In the lab, Ag (Fm-3m) shows a band gap of 0 eV (a metal, no gap).
Q: What does rev-vdW-DF2 give for fcc metallic silver?
A: The computed Eg is 0.00 eV.

As measured, CaTe (Fm-3m) at ambient pressure has an optical gap of 4.1 eV.
Task: estimate the WC result for rock-salt calcium monotelluride in Fm-3m, No. 225 (at a pressure of 6 GPa).
Answer: computed Eg 0.97 eV

Task: estimate the LDA result for LaH (lanthanum monohydride) in P63/mmc, No. 194.
Answer: computed Eg 0.00 eV

Experimentally, unstrained CeO2 (fluorite, Fm-3m) has a band gap of 3.2 eV (single crystal, UV-visible absorption).
Q: What does WC give for ceria (ceric oxide) (uniaxially strained by +1% along [111])?
A: The computed Eg is 1.94 eV.

Q: What does PBEsol give for Ca3GeN in Pm-3m?
A: The computed Eg is 0.00 eV.

When Re (P63/mmc) at ambient pressure is measured, the band gap is 0 eV (a metal, no gap).
Q: What does optB88-vdW give for hexagonal close-packed rhenium (at a pressure of 10 GPa)?
A: The computed Eg is 0.00 eV.

Task: estimate the PBEsol result for perovskite potassium zinc trifluoride (at a pressure of 12 GPa).
Answer: computed Eg 3.91 eV

In experiments on unstrained LiI (NaCl structure, Fm-3m), the band gap is 6.1 eV.
Q: What does PBE0 give for LiI (lithium iodide) in Fm-3m, No. 225 (uniaxially strained by -1% along [001])?
A: The computed Eg is 5.98 eV.

Task: estimate the PW91 result for Hf2NbCN2 in P-3m1.
Answer: computed Eg 0.00 eV

When unstrained SiC (F-43m) is measured, the band gap is 2.3 eV.
Task: estimate the HSE06@PBE result for 3C-SiC in F-43m (+1.6% uniaxial strain along [110]).
Answer: computed Eg 2.12 eV

Q: What does PBEsol give for Ru3 Ta1 Ti2 in P4/mmm, No. 123?
A: The computed Eg is 0.00 eV.

In experiments on RbI (Fm-3m), the band gap is 6.2 eV (at an uncertain temperature).
Task: estimate the GW (G0W0@LDA) result for rock-salt rubidium iodide.
Answer: computed Eg 5.98 eV

In experiments on Sc (P63/mmc) at ambient pressure, the band gap is 0 eV (a metal, no gap).
Task: estimate the r2SCAN result for hcp Sc in P63/mmc (at 4.5 GPa).
Answer: computed Eg 0.00 eV

In experiments on unstrained ZnS (zincblende, F-43m), the band gap is 3.66 eV (300 K, direct).
Q: What does PBE give for zinc-blende ZnS in F-43m, No. 216 (ε_biax = +1.2% in the (001) plane)?
A: The computed Eg is 1.92 eV.

Q: What does LDA (VWN) give for half-Heusler TaCoSn in F-43m?
A: The computed Eg is 1.06 eV.

When unstrained SrSe (NaCl structure, Fm-3m) is measured, the band gap is 3.81 eV (2 K, indirect, X-Gamma).
Task: estimate the GW (G0W0@PBE) result for B1 strontium monoselenide (ε_biax = -3% in the (001) plane).
Answer: computed Eg 3.28 eV

In experiments on BaTiO3 (P4mm), the band gap is 3.2 eV (undoped).
Q: What does PBE give for rhombohedral BaTiO3 in R3m (+1.5% uniaxial strain along [0001])?
A: The computed Eg is 2.40 eV.

In the lab, unstrained Mg2Si (Fm-3m) shows a band gap of 0.77 eV (extrapolated to 0 K).
Q: What does B3LYP give for Mg2Si (dimagnesium silicide) in Fm-3m, No. 225 (+1.6% uniaxial deformation along [111], cell otherwise fixed)?
A: The computed Eg is 1.14 eV.

In the lab, unstrained BN (cubic (zincblende), F-43m) shows a band gap of 6.0 eV (indirect).
Task: estimate the non-SCC DFTB (tight binding) result for cubic boron nitride (ε_biax = -2% in the (111) plane).
Answer: computed Eg 8.53 eV

Task: estimate the PBE result for N2 Sc1 Zr1 in Pmmn, No. 59 (m/n superlattice, m = 2, n = 2).
Answer: computed Eg 0.00 eV

Measurements on In (I4/mmm) find a band gap of 0 eV (a metal, no gap).
Q: What does PBEsol give for In (indium metal) in Im-3m, No. 229?
A: The computed Eg is 0.00 eV.

When unstrained ScNiSb (F-43m) is measured, the band gap is 0.38 eV (Arrhenius fit of resistivity).
Task: estimate the HSE06 result for half-Heusler ScNiSb in F-43m (+2.4% uniaxial strain along [001]).
Answer: computed Eg 0.33 eV

As measured, unstrained KI (rocksalt, Fm-3m) has a band gap of 6.3 eV (80 K, direct, Γ15(3/2)-Γ1 interband threshold, optical absorption).
Task: estimate the PBE+D3(BJ) result for rock-salt potassium iodide (lattice parameters set to RbI values).
Answer: computed Eg 3.56 eV

Experiment gives unstrained BP (F-43m) a band gap of 2.0 eV (298 K).
Q: What does rSCAN give for wurtzite boron monophosphide in P63mc, No. 186 (ε_biax = -3.6% in the (11-20) plane)?
A: The computed Eg is 0.35 eV.